Simulation summary

compound & space group & system & lab value & theory & remark & result \\
\hline
CaCu$_2$HfS$_4$ & #23 & at a pressure of 3 GPa & - & PET-OMat-S (machine-learned potential) & - & V/N 19.5 Å^3/atom \\
PbHgS2 & C2/m & - & - & WC & - & N(E) within ~0.2 eV of E$_F$ 0.057 states/eV per atom \\
Y$_2$AgCd & #123 & biaxially strained by +2.4% in the (001) plane & - & mBEEF & doubtful & strain energy per atom 9.423 meV atom⁻¹ \\
TiSnS2Se2 & C2/m & -0.8% biaxial strain in the (100) plane & - & DFT-r2SCAN & - & N(E) within ~0.2 eV of E$_F$ 0.167 states/eV per atom \\
Ba$_2$SOCl$_2$ & #5 & in the unit cell of Ca$_2$SOCl$_2$ & - & DFT (LDA) & doubtful & hole effective mass (harmonic mean over directions) 1.495 m_e \\
AgBiTe$_2$ & #160 & - & - & DFT-HSE06 & doubtful: it includes the strain energy of another functional's geometry & enthalpy of formation -0.07 eV atom⁻¹ \\
V$_2$Co & #140 & - & - & DFT-PBEsol & - & V/N 12.2 Å^3/atom \\
HfRhIn$_5$ & #123 & - & - & r2SCAN-L & - & reflectance (589 nm) 55.22 %; n(589 nm) 3.261; k (589 nm) 3.313; n(193 nm) 0.740; k (193 nm) 2.314 \\
SnS$_2$ & #227 & - & SnS2 (P-3m1): smallest direct gap 2.88 eV (optical measurement) & DFT-HSE06 & - & theoretical minimum direct band gap 2.219 eV \\
MgS$_2$ & #205 & - & - & DFT (LDA) & - & hole effective mass (harmonic mean over directions) 0.787 m_e \\
Ba$_2$MnMoO$_6$ & #87 & in the unit cell of Sr$_2$MnMoO$_6$ & unstrained Ba2MnMoO6 (Fm-3m): ordered moment 3.87 μB (for Mn, 1.5 K, neutron powder diffraction) & MS0 & doubtful & N(E) within ~0.2 eV of E$_F$ 0.229 states/eV per atom; spin polarization ratio near the Fermi energy -99.98 %; largest atomic spin magnetic moment 1.946 Bohr magnetons \\
HfZrIr2Co2Cd2 & P-4m2 & - & - & MACE-MPA-0 (machine-learned potential) & - & Voigt–Reuss–Hill shear modulus 47.77 GPa; Hill Young's modulus E$_H$ 130.5 GPa; C11 257.0 GPa; C12 77.41 GPa; C13 151.1 GPa; C33 186.7 GPa \\
Y$_2$CoIr$_2$Rh & #12 & - & - & DFT-HSE06 & - & theoretical band gap 0.00 eV \\
LiMgNiPb & #216 & - & - & DFT-PBEsol & - & ρ$_{calc}$ 7.653 g/cm³; ⟨d$_{NN}$⟩ 2.756 Å; cell parameter a 6.365 Å; mean bond length between the Ni site and its 8 nearest neighbours 2.756 Å \\
GaGeS$_3$ & #162 & - & - & PET-OMAD-S+D3(BJ) (machine-learned potential) & without LO-TO splitting & highest-frequency Γ mode without LO–TO splitting 403 1/cm \\
ordered PbSe$_{0.5}$Te$_{0.5}$ & #227 & - & - & DFT-PBEsol & - & V/N 30.7 Å^3/atom \\
CuZrF$_6$ & #148 & - & - & PBEsol+DMFT & - & largest long-lived d-shell local moment in the paramagnetic state 0.959 Bohr magnetons; maximum instantaneous local moment of a d shell 0.982 Bohr magnetons \\
trigonal Cs2 I6 U1 & #164 & - & - & HSEsol & - & magnetic moment per atom 0.22 μ_B/atom \\
IrGa$_4$Al & #140 & biaxially strained by -2.4% in the (001) plane & - & PET-MAD-S 1.6 (machine-learned potential) & - & V/N 15.9 Å^3/atom \\
ordered Sn$_{2.5}$Si$_{1.5}$Pb & #44 & biaxially strained by -0.5% in the (001) plane & - & DFT-r2SCAN & - & V/N 31.1 Å^3/atom \\
In$_3$Ga$_5$Se$_5$S$_3$ & #156 & - & - & PET-OMat-S+D3(BJ) (machine-learned potential) & - & C44 9.84 GPa; Poisson's ratio ν$_H$ in the Hill approximation 0.261 \\
Bi$_2$YS$_4$Cl & #12 & - & - & DFT-r2SCAN & - & V/N 24.8 Å^3/atom \\
Mn$_5$PtPdNi$_3$ & #38 & - & - & PET-OMat-S (machine-learned potential) & - & bulk modulus 139 GPa \\
PdCuGa$_2$ & #123 & - & - & DFT-r2SCAN & - & N(E) within ~0.2 eV of E$_F$ 0.285 states/eV per atom; Fermi velocity averaged over the Fermi surface 8.865 10⁵ m/s \\
TaPt2Ni & I4/mmm & - & - & MACE-MPA-0 (machine-learned potential) & - & C44 131.0 GPa; Poisson's ratio ν$_H$ in the Hill approximation 0.322; longitudinal wave velocity of the polycrystalline aggregate 4.899 km s⁻¹; isotropic aggregate V$_S$ 2.508 km s⁻¹; Debye temperature derived from elastic moduli 340.4 K \\
TaCo$_2$Al$_5$ & #139 & at a pressure of 6 GPa & - & HISS+SOC & - & N(E) within ~0.2 eV of E$_F$ 0.097 states/eV per atom \\
LiTiRhPb & #216 & - & - & DFT-PBEsol & - & Poisson's ratio ν$_H$ in the Hill approximation 0.336; longitudinal wave velocity of the polycrystalline aggregate 4.478 km s⁻¹; isotropic aggregate V$_S$ 2.228 km s⁻¹; Debye temperature derived from elastic moduli 296.6 K \\
Nb$_2$Ru$_3$Sn$_2$ & #160 & - & - & PET-OMAD-S (machine-learned potential) & - & bulk modulus 193 GPa \\
TiMo$_3$SSe$_7$ & #8 & at a pressure of 4 GPa & - & GFN1-xTB (tight binding) & - & N(E) within ~0.4 eV of E$_F$ 0.453 states/eV per atom \\
BaAg$_2$GeSe$_3$S & #8 & biaxially strained by +1.5% in the (010) plane & - & PET-MAD-S 1.6 (machine-learned potential) & - & V/N 26.6 Å^3/atom \\
Bi$_3$AlO & #221 & - & - & DFT-PBEsol & - & bulk modulus 72 GPa \\
Au$_5$Zn$_4$Ge & #123 & - & - & vdW-DF3-opt2 & doubtful: it includes the strain energy of another functional's geometry & enthalpy of formation -0.12 eV atom⁻¹ \\